Computed values

With HSE06, of the electrons alone, at long wavelengths, we obtain for orthorhombic LaScO3 an optical birefringence of 0.039 and an index of refraction of 2.074. In the lab, LaScO3 (Pnma) shows a refractive index of 2.11 (film, ellipsometry at 400 nm).